Simulation summary

| Compound | Space group | Case | Theory | Result | measured |
|---|---|---|---|---|---|
| bismuth telluride | R-3m, no. 166 | (0001) plane strained biaxially by -1.5% | DFT-PBEsol | calculated bandgap energy 0.3 eV | unstrained Bi2Te3 (rhombohedral, R-3m): band gap 0.14 eV (ceramic, 300 K, FTIR optical absorption) |
| Sn5GeSi10 | P2, no. 3 | - | PET-MAD-S 1.6 (machine-learned potential) | Debye temperature from elastic wave velocities 352.0 K | - |